When GaS (P63/mmc) is measured, the ionisation energy is 6.5 eV (ultraviolet photoemission in ultrahigh vacuum).
Q: What does LDA give for an ultrathin sheet of β-GaS (P63/mmc) (2 layers thick)?
A: The E_vac − E_VBM is 5.9 eV.

Q: What does HSE06@PBE give for the (010) surface of beta-Ga2Se3 (Cc) (6.0 Å film)?
A: The E_vac − E_VBM is 6.2 eV.